Calculated properties

Formula & Symmetry & Case & lab value & Method & Remark & Result \\
\hline
tetragonal scheelite BiVO4 (1 0 1) & - & 4.7 Å thick layer & - & PBEsol & - & electron affinity (EA) 3.58 eV \\
SrCdAsI & #166 & - & - & rVV10 & without LO-TO splitting & highest Γ-point phonon frequency 169 1/cm \\
Ta2Ni3Al & P63/mmc & - & - & PBEsol & without LO-TO splitting & highest Γ-point phonon frequency 436 1/cm \\
Ti3MnPt12 & #123 & - & - & PBEsol & - & lattice constant a 3.895 Å; lattice parameter c 15.57 Å \\
BiAs3Se3O4 & #38 & - & - & r2SCAN & - & crystallographic density Dx 6.427 g/cm^3; mean nearest-neighbor separation 2.213 Å; lattice constant a 7.998 Å; lattice parameter b 3.610 Å; lattice parameter c 13.15 Å; mean Bi–neighbor distance (4 nearest neighbors) 2.315 Å \\
Zr2TiS4Se2 & Cm & - & - & PET-OMat-S+D3(BJ) (machine-learned potential) & - & E_form -1.47 eV per atom \\
α-MoO3 & Pnma & Ge substituting for Mo, 12.5% Ge & undoped MoO3 (Pnma): optical gap = 3.1 eV (commercial sample, approximate, optical absorption edge) & DSH & - & theoretical maximum gap around the Fermi energy 3.487 eV; theoretical occupied-unoccupied gap 3.487 eV; cell spin magnetic moment 2 μ_B; largest atomic spin magnetic moment 0.893 μ_B \\
Ba2CaS3 & Immm & (100) surface, 8.6 Å film & - & sX-LDA & - & theoretical bandgap 2.64 eV \\
CoCrO4 (1 1 0) & #63 & 8.9 Å thick layer & - & HSE06 & - & magnetic moment per atom 0.67 μ_B/atom \\
HfTiSnS6 & #8 & neutral S vacancy defect (next to 1 Sn and 2 Ti), 27-atom host supercell, chemical potentials taken from the elemental phases & - & rVV10 & - & formation energy E_f 1.42 eV \\
YbMnSb2 & P4/nmm & Cd substituting for Sb (8-fold site), 1 in 16 & - & PBEsol+SOC & 4f levels left out & theoretical occupied-unoccupied gap 0.000 eV \\
Y6Cu6InGe2 & #12 & - & - & PBEsol & - & volume per atom 19.5 Å³/atom \\
MgScNi & P4/mmm & - & - & PET-OMat-S (machine-learned potential) & - & E_form -0.25 eV per atom \\
TaNbN & P-3m1 & (11-20) surface, 9.3 Å film & - & r2SCAN & - & work function Φ 3.62 eV \\
TaW2Mo (0 1 0) & #71 & 6.7 Å thick layer & - & r2SCAN & - & γ_surf 3.40 J/m² \\
chalcopyrite ZnSiAs2 & - & Hf-for-Zn substitution, doped with 10% hafnium & undoped ZnSiAs2 (chalcopyrite, I-42d): band gap = 1.7 eV (298 K) & vdW-DF2 & - & theoretical maximum gap around the Fermi energy 1.023 eV; theoretical occupied-unoccupied gap 0.000 eV \\
orthorhombic LaInO3 & Pnma & - & a = 5.92, b = 8.2, c = 5.71 Å (polycrystal, 95% dense, powder X-ray diffraction, on the paper's own axes) & HSE06 & - & crystallographic density Dx 7.150 g/cm^3; mean nearest-neighbor separation 2.206 Å; lattice constant a 5.944 Å; lattice parameter b 8.250 Å; lattice parameter c 5.716 Å; mean La–neighbor distance (8 nearest neighbors) 2.622 Å \\
InSn (0 0 1) & #59 & 13.4 Å thick layer & bulk InSn (phase not stated): band gap = 0 eV (a metal, no gap) & HSE06 & - & theoretical bandgap 0.00 eV \\
Sc2Pt2Ga3Al & #8 & - & - & v2-sregTM & - & electronic DOS in a window of about ±0.2 eV centered on the Fermi energy 0.377 states/eV per atom \\
Heusler ScCu2Ga & Fm-3m & (110) surface, 8.6 Å film & - & HSE06 & - & theoretical bandgap 0.00 eV \\
BAl4PSb2As2 & #6 & - & - & r2SCAN & - & nearest-neighbor distance averaged over Sb atoms 2.465 Å; nearest-neighbor distance averaged over As atoms 2.331 Å \\
Rb2MgCl2Br2 (1 0 0) & #139 & 12.5 Å thick layer & - & HSE06 & - & electron affinity (EA) 1.65 eV \\
PbZrF6 & #67 & - & - & r2SCAN & - & volume per atom 14.1 Å³/atom \\
Ca3YHf2As6 (0 1 0) & #12 & 11.9 Å thick layer & - & r2SCAN & - & electronic DOS in a window of about ±0.2 eV centered on the Fermi energy 0.353 states/eV per atom \\